C5H9N5S (P21/c): theory against experiment

Volume. Calculations give 8.76 Å³/atom with r2SCAN+rVV10. In the lab it is 9.12 Å³/atom (120 K, diffraction).